Task: estimate the GW (G0W0 from r2SCAN) result for HgIn₂Se₄ (space group I4̄).
Answer: calculated energy gap 1.64 eV
When HgIn2Se4 (I-4) is measured, the band gap is 1.58 eV (experimental column of Table 2).

Q: What does r²SCAN give for Na₁₀Ba₂O₇ (space group Cm)?
A: The magnetic moment per atom is 0.00 Bohr magnetons per atom.

Q: What does PBEsol+DMFT at 600 K with no U on the anions give for MnGe(BO₃)₂ (space group R3̄) (double counting: following, kelvin: 600)?
A: The proportion of states on the magnetic ions at the poorer edge of the DMFT band gap, defined as 0 if the gap is absent or set by a broad band is 4 %.

Q: What does r2SCAN+U give for Ca2VO4 (space group P21/c)?
A: The E_form is -3.00 eV atom⁻¹.